Simulation summary

Crystal & Space group & Case & measured & Theory & Mean atomic volume [Å³ per atom] \\
\hline
SrYMg$_4$Pt$_2$ & Amm2 & - & - & DFT-HSE06 & 23.2 \\
MoO3 & P63 & - & MoO3 (Pnma): volume = 12.68 Å³/atom (293 K, diffraction) & DFT-r2SCAN & 12.2 \\
Au$_3$In & Pmmn & - & volume = 17.98 Å³/atom (diffraction) & DFT-HSE06 & 18.4 \\
Ti4TaC5 & I4/m & - & - & DFT (LDA) & 9.9 \\
weberite-type Na$_2$NiCrF$_7$ & - & -1.5% (001) biaxial strain & unstrained Na2NiCrF7 (Imma): volume = 12.37 Å³/atom (diffraction) & DFT-r2SCAN & 12.0 \\
ScTiN & P$\bar{6}$m2 & pressure: 10 GPa & - & DFT-PBEsol & 12.7 \\
CuIn$_6$Sb$_2$ & P$\bar{6}$2c & - & - & DFT-r2SCAN & 26.0 \\
Sc$_2$CoAl$_4$Ge$_2$ & I4/mmm & -2.4% (100) biaxial strain & - & DFT-HSE06 & 16.1 \\
TiSe & P$\bar{6}$m2 & - & TiSe (P63/mmc): volume = 17.06 Å³/atom (diffraction) & MS1 & 17.1 \\
Ti$_4$N$_3$SO & Cm & - & - & PET-OMat-S (machine-learned potential) & 12.0 \\
FeCo$_2$B & Pnma & -0.5% (100) biaxial strain & - & MACE-MPA-0 (machine-learned potential) & 9.5 \\
ClI & P2$_1$/c & - & - & vdW-DF & 38.8 \\
TaAs$_2$ & C2/m & uniaxial strain ∥ [010]: -3% & - & SOGGA & 17.2 \\
MgSc2Se2S2 & C2 & - & - & DFT (LDA) & 25.3 \\
LaNi & Cmcm & +1% biaxial strain in the (001) plane & - & DFT-r2SCAN & 22.9 \\
Be2BO3H & R-3c & +1.5% biaxial strain in the (0001) plane & - & r2SCAN+rVV10 & 9.6 \\
SrCuAsF & P4/nmm & - & - & DFT-PBEsol & 17.6 \\
Heusler TiCo$_2$Al & - & - & - & PET-OMat-S (machine-learned potential) & 12.3 \\
Mg$_2$Nb$_2$O$_7$ & C2/m & - & - & DFT-r2SCAN & 13.4 \\
Co$_2$ZnGa & I4/mmm & - & - & PET-OMat-S (machine-learned potential) & 12.4 \\
MgSn$_2$CdTe$_4$ & P2/m & - & - & DFT-r2SCAN & 29.9 \\
AgErS2 & R-3m & - & - & DFT-PBEsol & 19.9 \\
Ba2Sr2SnS5 & P1 & P1 order with 50% unlike pairs & - & DFT-PBEsol & 28.4 \\
Ba$_3$MnBi$_2$O$_9$ & P$\bar{3}$m1 & - & - & TM & 14.9 \\
K4AuI2Cl & P2/m & - & - & DFT-PBEsol & 38.1 \\
PbSnO$_3$ & R$\bar{3}$c & - & PbSnO3 (Fd-3m): volume = 15.39 Å³/atom (diffraction) & r2SCAN+rVV10 & 13.4 \\
Hf$_2$TiO$_5$ & Cmc2$_1$ & - & - & DFT-PBEsol & 13.2 \\
LaAg$_2$AlPb & I4$_1$/amd & - & - & DFT-r2SCAN & 23.7 \\
SO$_2$ & Aea2 & - & volume = 18.45 Å³/atom (143 K, diffraction) & rev-vdW-DF2 & 17.3 \\
Al$_4$NPAs$_2$ & P$\bar{4}$m2 & - & - & SCAN & 18.3 \\
Co$_2$PtNi$_2$Al$_5$ & I4mm & - & - & MACE-MPA-0 (machine-learned potential) & 12.4 \\
Ir$_7$Pb & Fm$\bar{3}$m & - & - & DFT-PBEsol & 15.0 \\